Calculated properties

PBE+D3(BJ) run on Hg2SiO4 (Fddd), 2D slab, 2-layer stack finished: mean distance to the closest neighbouring atom = 1.753 Å, height difference Δz between the highest and lowest atoms = 5.012 Å, average layer-to-layer distance = 3.109 Å
rev-vdW-DF2 run on WMoSeTe3 (Pm) finished: volume = 24.3 Å^3/atom
HSE06 run on Ge2SSe (Pmc2_1) (remark: doubtful: the k-mesh, or the interpolation on it, may be too coarse) finished: calculated smallest valence-to-conduction band gap at the same k-point = 1.925 eV; vs expt.: Ge2SSe (alloy, Pnma): smallest direct gap = 1.38 eV (polarised absorption and photoreflectance)
r2SCAN+rVV10 run on indium gallium arsenide In2Ga3As5 (Cm), substitutional Cd on the In site (site 2 of 2), 1 out of 6 finished: energy of substitution = 0.87 eV
PET-MAD-S 1.6+D3(BJ) (machine-learned potential) run on Na6SbBi (P-6m2), (11-20) surface, 5.4 Å film finished: surface energy σ = 0.42 J/m^2
PBEsol run on Mg2CdC3N6 (C2/m) finished: mass per unit volume = 3.368 g/cm³, mean distance to the closest neighbouring atom = 1.487 Å, unit-cell edge length a = 5.791 Å, cell parameter along the b axis = 10.04 Å, c = 5.126 Å, lattice parameter β (conventional cell) = 111.5 deg
revPBE run on nickel silicide NiSi2, film with its surfaces parallel to the (111) planes, ~12 Å thick, outermost Si replaced by Ti finished: electron work function = 2.28 eV
PBE0@PBE run on phenacite-type Ge3N4(0001) surface, 4.7 Å slab finished: calculated E_gap = 2.08 eV
PET-OMAD-S (machine-learned potential) run on AgZn2 intermetallic (P6_3/mmc) finished: ΔH_f = -0.07 eV atom⁻¹
PBEsol run on InGaPSb (P3m1), Pb substituting for In, 1 in 9 finished: density of states within about 0.4 eV of the Fermi energy = 0.223 states/eV per atom
PBE run on D019 Mg3Sn(0001) surface, 10.3 Å slab finished: density of states within about 0.2 eV of the Fermi energy = 0.358 states/eV per atom
PBE run on MoAl12 (Im-3), neutral H interstitial, 26-atom cell finished: density of states within about 0.4 eV of the Fermi energy = 0.303 states/eV per atom